DFT results

InAsF6 (R-3, No. 148)
functional: mBEEF
electron effective mass m*: 0.84 m₀

U2Pt2In (P4/mbm)
functional: GGA-PBEsol
remark: not the ground state
density ρ: 15.42 g/cm^3
nearest-neighbor distance averaged over all atoms: 2.837 angstrom
unit-cell parameter a: 7.684 angstrom
unit cell dimension c: 3.580 angstrom
average distance from the Pt site to its 9 nearest neighbors: 2.919 angstrom
lab value: a = 7.654, c = 3.725 Å (tetragonal U3Si2-type, ceramic, diffraction)

Sr3V2O8 (R-3m)
functional: HSE
unit-cell parameter a: 5.643 angstrom
unit cell dimension c: 20.06 angstrom
density ρ: 4.438 g/cm^3
nearest-neighbor distance averaged over all atoms: 1.878 angstrom
min. Sr–1NN distance: 2.418 angstrom
d_max from Sr to its first coordination shell: 2.888 angstrom
lab value: a = 5.619, c = 20.105 Å (powder, 295 K, combined X-ray and neutron Rietveld refinement)

Au2CdSnS4 (I-42m)
functional: HSE
calculated min. direct gap: 0.310 eV
harmonic mean of the directional hole effective masses: 0.144 m₀